Calculated properties

In the lab, O4 Ti1 Zr1 (alloy, Pbcn) at ambient pressure shows a band gap of 3.65 eV (diffuse reflectance at room temperature).
Task: estimate the HSEsol result for O4 Ti1 Zr1 in R-3m, No. 166 (pressure: 10 GPa).
Answer: theoretical min. direct gap 3.281 eV

Q: What does Buckingham (force field) give for O2 Ti1 in Pnma, No. 62 (biaxially strained by +4.5% in the (010) plane, cell otherwise fixed) (remark: doubtful: it relaxed to a cell whose proportions differ from the given one's by over 8%)?
A: The strain energy per atom is 51.34 meV/atom and the mean in-plane stress σ∥ (positive = tensile) is 9.529 GPa.

Q: What does rev-vdW-DF2 give for Ga4 S1 Se3 in Cm, No. 8?
A: The harmonic mean of the directional hole effective masses is 0.247 m0.

In the lab, NaBF4 (Cmcm) shows a volume of 12.11 Å³/atom (diffraction).
Task: estimate the DFT (PBEsol) result for ferruccite (NaBF4).
Answer: average volume per atom 12.0 Å³/atom

Task: estimate the PET-MAD-S 1.6 (machine-learned potential) result for Sn3SSeTe in P3m1.
Answer: ΔEf -0.36 eV/atom

Q: What does DFT (PBEsol) give for Co2 Ni5 in Immm, No. 71 (uniaxial [100] strain of -1%)?
A: The magnetic moment per atom is 0.91 Bohr magnetons per atom.

Q: What does r2SCAN meta-GGA give for Ga1 In1 N4 Sb2 in Pm, No. 6 (in the InGaAl2N4 lattice)?
A: The DOS near EF (about ±0.2 eV) is 0.103 states/eV per atom.

Task: estimate the DFT (PBE) result for ScGaN2 in P3m1.
Answer: average volume per atom 13.2 Å³/atom

Experimentally, unstrained BaTiO3 (tetragonal, P4mm) has a band gap of 3.3 eV.
Task: estimate the HSEsol result for orthorhombic BaTiO3 (-4.5% equibiaxial strain in (010)).
Answer: theoretical bandgap 3.64 eV

Q: What does DFT (PBE) give for F3 Mo2 P3 in Cmmm, No. 65 (pressure: 1.5 GPa)?
A: The DOS near EF (about ±0.2 eV) is 0.395 states/eV per atom.

Q: What does PET-OMat-S (machine-learned potential) give for K1 Li1 Nb2 O6 in R3m, No. 160 (-1.6% equibiaxial strain in (0001))?
A: The average volume per atom is 16.7 Å³/atom.

Task: estimate the GFN1-xTB (tight binding) result for zinc-blende SiGe in F-43m.
Answer: incompressibility 76 GPa

Task: estimate the DFT (PBEsol) result for a two-dimensional (2D) nanosheet of Mo1 S1 Se1 (ε_biax = -2% in plane) (remark: without LO-TO splitting).
Answer: highest Γ-point phonon frequency 450 cm-1

Task: estimate the MACE-MPA-0 (machine-learned potential) result for Ge3 Pb1 Si2 in Cm, No. 8.
Answer: ΔEf 0.17 eV/atom

Q: What does r2SCAN meta-GGA give for Co1 Fe2 Ni1 in P4/mmm, No. 123 (remark: doubtful: it includes the strain energy of another functional's geometry)?
A: The ΔEf is -0.09 eV/atom.

Measurements on In1 Sb1 (F-43m) find a density of 5.775 g/cm³ (298 K) and a = 6.48 Å (300 K).
Q: What does DFT (PBEsol) give for In1 Sb1?
A: The volumetric mass density is 5.671 g/cc, the average nearest-neighbor distance ⟨dNN⟩ is 2.823 Å, the length of lattice vector a is 6.519 Å and the ⟨d⟩ from the In site to its 4 NNs is 2.823 Å.

Measurements on unstrained LaAlO3 (perovskite, R-3c) find an electronic permittivity of 4.51 (single crystal, FTIR reflectivity with factorized TO-LO fit).
Task: estimate the DFT (PBEsol) result for rhombohedral LaAlO3 in R-3c (+3% uniaxial strain along [0001]).
Answer: lowest zone-centre optic mode frequency (negative when imaginary) -72.11 cm-1 and orientationally averaged electronic relative permittivity εr,∞ 4.762

Q: What does LAK give for N2 Ti1 Zr1 in P4/mmm, No. 123?
A: The DOS near EF (about ±0.2 eV) is 0.427 states/eV per atom and the average band velocity magnitude at EF is 7.227 10⁵ m/s.

Task: estimate the DFT (PBE) result for Ba3 In2 O6 in I4/mmm, No. 139 (-2.4% equibiaxial strain in (100)).
Answer: harmonic mean of the directional hole effective masses 1.082 m0, strain energy per atom 7.343 meV/atom and mean in-plane stress σ∥ (positive = tensile) -2.950 GPa

Task: estimate the SCAN result for Si3C2Ge in Cmc21 (at 8 GPa) (remark: doubtful).
Answer: DOS near EF (about ±0.4 eV) 0.200 states/eV per atom

Task: estimate the DFT (PBEsol) result for Sc3Al2InN6 in P31m.
Answer: Debye temperature (elastic) 525.5 K

Q: What does DFT (PBE) give for Br6 Cs2 Cu1 In1 in I4/mmm, No. 139 (-0.75% equibiaxial strain in (110))?
A: The harmonic mean of the directional hole effective masses is 0.952 m0, the strain energy per atom is 0.453 meV/atom and the mean in-plane stress σ∥ (positive = tensile) is -0.235 GPa.

Q: What does DFT (PBE) give for Nb1 O10 Ta1 V2 in Pm, No. 6?
A: The length of lattice vector a is 5.505 Å, the b-axis lattice constant is 3.453 Å, the lattice constant c is 11.87 Å, the volumetric mass density is 3.943 g/cc, the average nearest-neighbor distance ⟨dNN⟩ is 1.788 Å and the angle β between the conventional lattice vectors a and c is 90.05 degrees.

Task: estimate the DFT (PBEsol) result for Hf4 O10 Ti1 in C2/m, No. 12 (in the Hf4ZrO10 lattice) (remark: doubtful).
Answer: average electron effective mass 2.40 m0

Task: estimate the PBE+D3(BJ) result for Mo4 S1 Se7 in P3m1, No. 156 (-2.4% equibiaxial strain in (0001)).
Answer: length of lattice vector a 3.183 Å, lattice constant c 25.54 Å, volumetric mass density 7.178 g/cc, average nearest-neighbor distance ⟨dNN⟩ 2.493 Å, min. Se–1NN distance 2.510 Å and longest Se–neighbour distance in the first coordination sphere 2.519 Å

Task: estimate the HSE06 hybrid DFT result for B2 S2 Te1 in I41md, No. 109 (uniaxial [110] strain of -2.4%).
Answer: theoretical min. direct gap 2.598 eV

In experiments on In1 P1 (F-43m), the shear modulus is 33 GPa and the Young's modulus is 89 GPa.
Task: estimate the GFN1-xTB (tight binding) result for In1 P1 in P-6m2, No. 187.
Answer: GH 36.25 GPa, E_VRH 95.48 GPa and ΔE relative to the ZB phase 171.1 meV/atom

Q: What does DFT (PBEsol) give for Al1 In1 N2 Zr4 in P-6m2, No. 187 (+2% equibiaxial strain in (0001))?
A: The length of lattice vector a is 3.311 Å, the lattice constant c is 14.32 Å, the volumetric mass density is 6.532 g/cc, the average nearest-neighbor distance ⟨dNN⟩ is 2.459 Å, the min. Al–1NN distance is 2.970 Å and the longest Al–neighbour distance in the first coordination sphere is 3.311 Å.

Task: estimate the DFT (PBE) result for Al2 In1 N4 Sc1 in P3m1, No. 156 (-2.25% equibiaxial strain in (11-20)) (remark: without LO-TO splitting).
Answer: highest Γ-point phonon frequency 791 cm-1

Task: estimate the AM05 result for Co1 Cu1 Ti2 in P21/m, No. 11.
Answer: DOS near EF (about ±0.2 eV) 1.010 states/eV per atom

Experiment gives unstrained O5 Ta2 (phase not stated) an electronic permittivity of 4.84 (from refractive index squared) and a refractive index of 2.28 (at 400 nm).
Task: estimate the DFT (PBE) result for O5 Ta2 in Cmmm, No. 65 (+0.75% equibiaxial strain in (001)).
Answer: lowest zone-centre optic mode frequency (negative when imaginary) 14.03 cm-1, orientationally averaged electronic relative permittivity εr,∞ 5.464 and orientationally averaged refractive index in the long-wavelength limit 2.337

Q: What does DFT-LDA give for As2 Ga3 In2 P3 in Cm, No. 8 (remark: doubtful: the gap is so narrow that the bands may be inverted)?
A: The harmonic mean of the directional hole effective masses is 0.060 m0.